Simulation summary

compound & space group & experimental value & functional & formation energy [eV/atom] \\
\hline
VO$_{2}$(M) & - & formation enthalpy -713.8 kJ/mol (monoclinic, 298 K) & r²SCAN+U & -2.46 \\
FeCs$_{2}$Cl$_{6}$ & Fm-3m & - & r²SCAN+U+rVV10 & -1.53 \\
rhombohedral YOCl & - & YOCl (P4/nmm): formation enthalpy -1005 kJ/mol (powder, 298 K, solution calorimetry in 4 N HCl) & HSE06+D3 & -3.40 \\
Fe$_{2}$Sr$_{3}$O$_{7}$ & I4/mmm & - & r²SCAN+U & -2.40 \\